DFT results

| crystal | space group | case | method | V/N [Å³/atom] | experiment |
|---|---|---|---|---|---|
| Fe5Co2Ni | R3m | +3.6% biaxial strain in the (0001) plane | DFT-r2SCAN | 12 | - |
| tetragonal PuPd₂Si₂ | I4/mmm | - | DFT-r2SCAN | 17 | - |
| tetragonal Mg₂ZrRh₄Ge | P4/mmm | - | DFT-r2SCAN | 15 | - |
| rocksalt InP | - | - | PET-OMAD-S (machine-learned potential) | 20 | InP (F-43m): volume = 25.41 Å³/atom (diffraction) |
| C3H7PO2 | P-1 | at 4 GPa | r2SCAN+D3(BJ) | 8 | - |
| rhombohedral In₇Te₁₀ | R32 | -0.75% isotropic strain within the (0001) plane | MACE-MPA-0 (machine-learned potential) | 39 | unstrained In7Te10 (R32): volume = 35.52 Å³/atom (diffraction) |
| B11 TiAu | - | +1% isotropic strain within the (001) plane | DFT-r2SCAN | 17 | unstrained TiAu (Pm-3m): volume = 17.23 Å³/atom (diffraction) |
| monoclinic Ag₅Au₃ | P2/m | - | N12 | 17 | - |
| orthorhombic SrSnSe₂ | Pmc2₁ | - | DFT-PBEsol | 29 | - |
| trigonal Cr₆N | P-31m | - | SevenNet-l3i5 (machine-learned potential) | 11 | - |
| trigonal Ba₃Au₂Zn₂P₄ | P-3m1 | -1% isotropic strain within the (0001) plane | DFT-PBEsol | 23 | - |
| tetragonal CHN | I4mm | at 4 GPa | MACE-MPA-0+D3(BJ) (machine-learned potential) | 9 | - |